Al2 Ir2 Mg1 Ni1 Zr3 (Amm2, No. 38) / DFT (r2SCAN) / density of electronic states g(E) within roughly 0.4 eV on either side of the Fermi level 0.601 states/eV per atom
ZnV2O6 (zinc metavanadate) (Amm2, No. 38) / DFT (r2SCAN) / bulk modulus K 75 GPa [experiment: ZnV2O6 (monoclinic ambient phase, C2/m): bulk modulus 129 GPa (300 K, high-pressure synchrotron powder XRD)]